Simulation summary

At the DFT-PBEsol level, β-HgS in F-43m (uniaxial strain ε = -0.5% along [001]) shows a lowest optical phonon at the zone centre (negative if imaginary) of 174.7 cm⁻¹.
At the PET-OMAD-S (machine-learned potential) level, AlAsO4 in F-43m shows a volume of 20.6 Å³/atom. Experiment gives AlAsO4 (P3121) a volume of 13.61 Å³/atom (173 K, diffraction).
At the DFT (LDA) level, Sc<sub>4</sub>S in R-3m shows a density of states within about 0.2 eV of the Fermi level of 1.312 states/eV per atom.
At the DFT-r2SCAN level, BAs in R-3m shows a volume of 13.9 Å³/atom. Experimentally, BAs (F-43m) has a volume of 13.63 Å³/atom (diffraction).
According to DFT-r2SCAN, SrGeBr6 in Fm-3m (remark: without LO-TO splitting) has a highest zone-center phonon frequency of 202 cm-1.
According to optB88-vdW, HfZnAl<sub>2</sub> in P4/mmm has a volume of 16.8 Å³/atom.
According to optPBE-vdW, Sb<sub>4</sub>Se<sub>3</sub> in R-3m has a formation energy of -0.19 eV/atom.
According to CAM-B3LYP, SiH in R-3m has a calculated smallest direct gap of 5.979 eV.
According to PET-OMAD-S (machine-learned potential), TiMoSiGe in Pmm2 has a lowest optical phonon at the zone centre (negative if imaginary) of 54.39 cm⁻¹.
At the DFT-HSE06 level, 8H-SiC in P63mc (+1% biaxial strain in the (0001) plane, other dimensions held) shows a calculated band gap of 2.65 eV. Measurements on unstrained SiC (8-layer polytype, P63mc) find a band gap of 2.8 eV (optical).
According to DFT-HSE06, Ir<sub>2</sub>MgAl in P4/mmm has an elastic Debye temperature of 421.0 K.
According to PET-OMat-S (machine-learned potential), VCo<sub>2</sub> in Immm (remark: without LO-TO splitting) has a highest zone-center phonon frequency of 249 cm-1.
According to DFT-r2SCAN, NaCd2AlSe4 in I-4 (at 2 GPa) has a volume of 26.6 Å³/atom.
At the WC level, CdNbNi<sub>2</sub> in P4/mmm (at the lattice parameters of CdNbPt<sub>2</sub>) (remark: doubtful) shows a mean Fermi velocity of 3.576 10⁵ m/s.
At the AM05 level, CaCu<sub>2</sub>Sn<sub>2</sub> in C2/m shows a density of states within about 0.2 eV of the Fermi level of 0.358 states/eV per atom.
At the MACE-MPA-0 (machine-learned potential) level, RbLaAu<sub>2</sub>Br<sub>6</sub> in R3 shows a volume of 34.2 Å³/atom.
According to r²SCAN+SOC, BaMgSe2 in Pmmn has a formation energy of -1.90 eV/atom.
According to DFT-r2SCAN, AgInGa<sub>4</sub>TeS<sub>3</sub>Se<sub>4</sub> in Cm has a mean electron effective mass of 0.18 m_e.
According to LMBJ, InAlGa2As2Sb2 in Pm has a mean electron effective mass of 0.11 m_e.
According to DFT-PBEsol, AgSb<sub>3</sub> in R-3m has a volume of 25.5 Å³/atom.
According to GW (G₀W₀@r²SCAN), Mg2NBr in R3m has a calculated band gap of 3.36 eV.
At the DFT-PBEsol level, ZrVP in P-62m shows an elastic constant C13 of 120.5 GPa, an elastic constant C33 of 288.1 GPa, an elastic constant C44 of 141.3 GPa, a largest spin moment on one atom of 0.834 μB, a Poisson's ratio (Hill average) of 0.245 and a longitudinal speed of sound in a polycrystal of 7.176 km/s.
According to DFT (LDA), La<sub>2</sub>InSi in Fm-3m has a density of states within about 0.2 eV of the Fermi level of 0.888 states/eV per atom and a mean Fermi velocity of 3.997 10⁵ m/s.
According to DFT-PBEsol, SrGa<sub>2</sub>Ge<sub>2</sub>O<sub>8</sub> in P-3 has a bulk modulus of 87 GPa.
According to DFT-r2SCAN, Ba<sub>2</sub>Sr<sub>2</sub>Ag in P4/mmm has a formation energy of -0.09 eV/atom.
At the HSE06+D3(BJ) level, In<sub>3</sub>Ga<sub>5</sub>Se<sub>5</sub>S<sub>3</sub> in P3m1 (under 4 GPa pressure) shows a calculated smallest direct gap of 1.743 eV.
According to PET-MAD-S 1.6+D3(BJ) (machine-learned potential), In<sub>3</sub>GaAl<sub>2</sub>As<sub>6</sub> in P3m1 has an elastic constant C44 of 25.97 GPa, a Poisson's ratio (Hill average) of 0.286, a Vickers hardness (empirical estimate) of 4.769 GPa, a longitudinal speed of sound in a polycrystal of 4.574 km/s, a transverse speed of sound in a polycrystal of 2.505 km/s and an elastic Debye temperature of 283.5 K.
At the MACE-MPA-0 (machine-learned potential) level, Y2O3 in P63/mmc shows a lowest optical phonon at the zone centre (negative if imaginary) of -53.15 cm⁻¹.
At the r²SCAN+D3(BJ) level, MgLu<sub>2</sub>SnO<sub>6</sub> in R-3 shows a volume of 12.3 Å³/atom.
At the SG4 level, Al<sub>3</sub>PAs<sub>2</sub> in I-4m2 (+2% (001) biaxial strain) shows a calculated band gap of 1.04 eV.
According to DFT-HSE06, KPtO<sub>6</sub>I in P312 (+0.75% (11-20) biaxial strain) has a calculated smallest direct gap of 3.871 eV.
At the PET-MAD-S 1.6 (machine-learned potential) level, ZrAlC in P4/nmm shows a volume of 14.0 Å³/atom.